Ba7Fe6S14 (C2/c): calculated and measured properties

Volume. Experiment gives 25.48 Å³/atom (diffraction). Calculations give 25.28 Å³/atom with r2SCAN+rVV10.